Computed values

compound, space group, case, functional, remark, result, experiment
NbMo2Se2Te4, No. 156, pressure: 1.5 GPa, OFR2, -, N(E) within ~0.2 eV of EF 0.489 states/eV per atom, -
Sc2S2Te, No. 71, -, DD-r2SCANH, -, calculated Eg 1.74 eV, -
aurous cyanide, No. 160, -, LDA, doubtful: it relaxed to a cell whose proportions differ from the given one's by over 8%; without LO-TO splitting, ω_max(Γ) 2215 cm^-1, "AuCN (P6mm): highest zone-centre phonon 2236 cm⁻¹ (powder, infrared spectroscopy)"
Hf3N4, Pnma, -, r²SCAN, -, calculated lowest direct band-gap energy E_dir 1.371 eV, "Hf3N4 (I-43d): band gap 1.8 eV (at an unstated temperature, by x-ray absorption and emission)"
HgZrPd, No. 129, -, SevenNet-l3i5 (machine-learned potential), without LO-TO splitting, ω_max(Γ) 197 cm^-1, -
tetrafluoroethene, No. 14, pressure: 3 GPa, HSE06+D3, -, volume 10.9 A^3/atom, -
TiHfZr2, No. 123, with the lattice vectors of ScHfZr2, r²SCAN, -, "N(E) within ~0.2 eV of EF 1.632 states/eV per atom; Fermi velocity averaged over the Fermi surface 3.435 10⁵ m/s; direction-averaged Drude plasma frequency 5.250 eV; Drude plasma frequency for light polarized in the basal plane 5.311 eV; ħω_p,c 5.124 eV; direction-averaged resistivity scaling figure of merit (ρ0λ) 7.170 10⁻¹⁶ Ω m²", -
CsPb2F5, No. 139, under uniaxial strain of +0.8% in the [100] direction, WC, -, volume 19.1 A^3/atom, -
HgZn4Te5, No. 160, pressure: 1 GPa, PET-OMat-S (machine-learned potential), without LO-TO splitting, ω_max(Γ) 190 cm^-1, -
Fe3GaSi2, No. 191, under biaxial strain of +0.8% in the (0001) plane, r²SCAN, -, relative change in the (0001) interplanar spacing -0.354 %, -
SnSi2Ge, No. 44, -, r²SCAN, -, volume 24.0 A^3/atom, -
MoPt2, No. 71, -, LDA, -, lowest zone-centre optic mode frequency (negative when imaginary) 110.0 cm^-1, -
MoRuIrSi3, No. 25, -, PET-OMat-S (machine-learned potential), -, highest phonon frequency at q = 0 for the cell used in the calculation 351.2 cm^-1, -
Ge5SnS4Se2, P-3m1, -, GGA-PBEsol, -, polycrystalline shear modulus in the Voigt-Reuss-Hill approximation 47.48 GPa; Young's modulus (Voigt–Reuss–Hill average) 115.5 GPa; elastic stiffness constant C11 126.7 GPa; elastic stiffness constant C12 28.26 GPa; elastic stiffness constant C13 47.81 GPa; elastic stiffness constant C33 110.3 GPa, -
Na2NiPd2Se4, No. 69, -, vdW-DF3-opt2, -, volume 21.7 A^3/atom, -
CdGaSbTe, No. 160, "+2.25% biaxial strain in (0001), no Poisson relaxation", GGA-PBEsol, -, energy difference ΔE with respect to the unstrained lattice 9.178 meV atom⁻¹; direction-averaged in-plane stress σip (positive for tension) 2.124 GPa, -
Cd3MgS3Te, R3m, -, PET-OMAD-S (machine-learned potential), -, B0 52 GPa, -
Sc2AlGa, No. 123, -, r²SCAN, -, "N(E) within ~0.2 eV of EF 0.392 states/eV per atom; Fermi velocity averaged over the Fermi surface 4.301 10⁵ m/s; direction-averaged Drude plasma frequency 3.756 eV; Drude plasma frequency for light polarized in the basal plane 3.737 eV; ħω_p,c 3.792 eV; direction-averaged resistivity scaling figure of merit (ρ0λ) 18.95 10⁻¹⁶ Ω m²", -
monoclinic arsenic(III) telluride, -, under biaxial strain of +2% in the (001) plane, r2SCAN+D3(BJ), -, volume 29.8 A^3/atom, unstrained As2Te3 (C2/m): volume 28.25 Å³/atom (diffraction)
RbFeO6Cl, No. 149, -, GGA-PBEsol, doubtful: the gap is so narrow that the bands may be inverted, electron band mass 3.66 m_0, -
Hf2Ti2Ru, No. 166, with the lattice vectors of Ti2Nb2Ru, r²SCAN, -, lowest zone-centre optic mode frequency (negative when imaginary) 119.7 cm^-1, -
Ti2Hf5C7, No. 160, -, HSE, -, volume 15.0 A^3/atom, -
SrCaO2, No. 129, 2/2 superlattice, r²SCAN, -, calculated Eg 3.91 eV, -
LiHfIrGe, No. 216, applied [001]–[110] shear of +4.5%, HSE, -, calculated Eg 1.75 eV, -
TaV3Mo4, No. 47, -, r2SCAN+SOC, -, volume 14.9 A^3/atom, -
beta-mercuric sulfide, -, under uniaxial strain of +1% in the [001] direction, optPBE-vdW, -, lowest zone-centre optic mode frequency (negative when imaginary) 148.5 cm^-1, -
CdZn4S3Te2, R3m, +1.5% biaxial strain in the (11-20) plane, PET-OMAD-S (machine-learned potential), -, energy difference ΔE with respect to the unstrained lattice 3.360 meV atom⁻¹; direction-averaged in-plane stress σip (positive for tension) 1.518 GPa, -
SrAgGa3, I4mm, -, GGA-PBEsol, -, ρλ figure of merit for basal-plane transport 11.25 10⁻¹⁶ Ω m²; ρλ along the c-axis 15.72 10⁻¹⁶ Ω m²; Poisson's ratio (Voigt–Reuss–Hill average) 0.291; longitudinal wave velocity of the polycrystalline aggregate 3.955 km s⁻¹; polycrystalline transverse sound velocity 2.147 km s⁻¹; Debye characteristic temperature from elastic data 259.2 K, -
Ta4AlW5, No. 123, under biaxial strain of +1% in the (001) plane, HSE, -, calculated Eg 0.00 eV, -
KLi2Bi, No. 59, -, r²SCAN, -, volume 28.8 A^3/atom, -
ZrRh2Pd, No. 123, with the lattice vectors of TiRh2Pd, r2SCAN-L, -, N(E) within ~0.2 eV of EF 0.889 states/eV per atom; Fermi velocity averaged over the Fermi surface 3.922 10⁵ m/s, -
In5AlN3P3, No. 156, applied [0001]–[1-100] shear of +5.4%, r²SCAN, -, mean NN distance 2.219 Å; minimum first-shell distance around N 1.880 Å; longest N bond length in the first coordination shell 2.278 Å, -